Calculations on Cu₂MnS₄Sn (No. 39) (lattice fixed to that of Cu₂HgSnS₄) with r2SCAN yield a density of states within about 0.4 eV of the Fermi energy of 0.261 states/eV per atom, a degree of spin polarisation around E_F of 3.75 % and a maximum local spin moment of 4.312 μB. As measured, Cu2MnS4Sn (I-42m) has an ordered moment of 4.28 μB (for Mn, at 2 K, by neutron diffraction, on a single crystal).
With LDA, we obtain for Al₂C₄Ti₃W₃ (No. 156) (+0.8% uniaxial strain parallel to [0001]) a density of states within about 0.4 eV of the Fermi energy of 0.375 states/eV per atom, a total energy per atom referenced to zero strain of 0.748 meV/atom and a uniaxial normal stress (compression negative) of 2.569 GPa.
Calculations on Ge₄Ni₆Pt (No. 156) (+1.5% shear, axes [11-20] and [0001]) with r2SCAN yield a density of states within about 0.4 eV of the Fermi energy of 0.558 states/eV per atom, a total energy per atom referenced to zero strain of 0.291 meV/atom and a τ of 0.495 GPa.
With PBEsol, we obtain for C₆MoTaW₄ (No. 156) (lattice fixed to that of TaW₄MoN₆) a density of states within about 0.4 eV of the Fermi energy of 0.290 states/eV per atom.
With OFR2, we obtain for PuIn3 (Pm-3m) a density of states within about 0.4 eV of the Fermi energy of 1.562 states/eV per atom and a maximum local spin moment of 5.373 μB.
Calculations on Ge₅Te₆ (No. 166) with rev-vdW-DF2 yield a density of states within about 0.4 eV of the Fermi energy of 0.515 states/eV per atom.
With LDA, we obtain for CCdCr₂ (No. 8) (parallel spins) a density of states within about 0.4 eV of the Fermi energy of 0.855 states/eV per atom.
Calculations on O₅W₂ (No. 15) with r2SCAN+SOC yield a density of states within about 0.4 eV of the Fermi energy of 0.347 states/eV per atom.
With LDA, we obtain for Fe₁₀Si (No. 12) (NSP calculation) (remark: doubtful: the cells may differ in a second way, such as a distortion that only some of them made, so their differences needn't come from the stated change) a density of states within about 0.4 eV of the Fermi energy of 1.452 states/eV per atom.
Calculations on NbW3SSe7 (P3m1) with GFN1-xTB (tight binding) yield a density of states within about 0.4 eV of the Fermi energy of 0.329 states/eV per atom.
With GAM, we obtain for C₃Nb₄Ti (No. 194) (8 GPa) a density of states within about 0.4 eV of the Fermi energy of 0.669 states/eV per atom.
Calculations on Co₅IrNi (No. 107) with HSE06 yield a density of states within about 0.4 eV of the Fermi energy of 0.471 states/eV per atom, a degree of spin polarisation around E_F of -46.73 % and a maximum local spin moment of 2.103 μB.